First-principles data

1. ordered Mg₀.₅Zn₀.₅Se in Pmn2₁, Li_Mg: r2SCAN+rVV10 with HSE06 band edges (remark: further charges may be stable) no. of unpaired electrons for defect charge 0 1, no. of unpaired electrons for defect charge -1 0.00
2. ordered BaHf₀.₅Ti₀.₅O₃ in P4mm, V_O, site 1b at 0.5 0.5 0.96: r2SCAN with HSE06 band edges (remark: further charges may be stable) no. of unpaired electrons for defect charge +2 0.00, no. of unpaired electrons for defect charge +1 1
3. (101)-oriented CdGa₂SnAs₄ surface in I4̄2m, terminated by a half layer of Cd, with As beneath: r2SCAN+rVV10 E_surf 0.91 J/m^2
4. (100)-oriented PrTi₂Al₂₀ surface in Fd3̄m, terminated by a half layer of Al, with Al beneath: r2SCAN workfunction 4.20 eV
5. BaGd₂CoO₅ in Immm: r2SCAN+U mean atomic volume 14.2 Å³ per atom [lab value: volume 14.26 Å³/atom (diffraction)]
6. ZnMn2F6 in P42/mnm, (001) surface, ending in ZnF2 over MnF2, from the bulk band edges: HSE06 ionization potential (IP) 6.76 eV
7. (0001)-oriented CsK₂Sc(PO₄)₂ surface in P3̄m1, terminated by a half layer of Cs, with O beneath: r2SCAN E_surf 0.36 J/m^2
8. (001)-oriented ordered Cu₃Ta₀.₅Nb₀.₅S₄ surface in P4̄m2, terminated by a half layer of Cu, with 4 S beneath, from the bulk band edges: HSE06 ionization potential (IP) 5.25 eV
9. AsTeAt in P3m1: r2SCAN+rVV10 calculated single-layer band gap 1.19 eV, calculated E_g,dir (monolayer) 1.45 eV, calculated single-layer band gap including spin-orbit interaction 0.60 eV
10. (110)-oriented Ca₂BeSi₂O₇ surface in P4̄2₁m, SiO-terminated, with 2 O beneath, from the bulk band edges: r2SCAN electron affinity (EA) 1.70 eV
11. GdOBr (gadolinium oxybromide) in P4/nmm: r2SCAN+rVV10 single-layer strain on separation from the parent crystal -0.6 %, bulk layer spacing d 8.09 angstrom, closest interlayer contact distance 3.77 angstrom
12. (101̄1)-oriented Fe₆Si surface in R3̄m, terminated by a half layer of Si, with Fe beneath: r2SCAN isotropic surface stress f (tensile positive) 1.4 N/m
13. monoclinic gallium oxide, Al_Ga–Ge_Ga: r2SCAN relative energy of the most stable configuration found at 4.47 Å separation (q = +1, closest pair set to zero) 0.01 eV
14. ordered Sr₀.₂₅Ca₀.₇₅HfO₃ in Pm, V_Sr: HSE06 (remark: further charges may be stable) ε(+2/+3) − E_v 0.48 eV, E_c − ε(+2/+3) 5.59 eV, ε(−2/+2) − E_v 1.16 eV, E_c − ε(−2/+2) 4.91 eV
15. (0001)-oriented Ti₃IrPtIn₃ surface in P6̄, IrPtIn₃-terminated, with 3 Ti beneath: r2SCAN workfunction 4.37 eV
16. TaCrAlC in P63/mmc, random alloy: r2SCAN mean nearest-neighbor Ta–C bond distance 2.14 angstrom, mean nearest-neighbor Cr–C bond distance 2.06 angstrom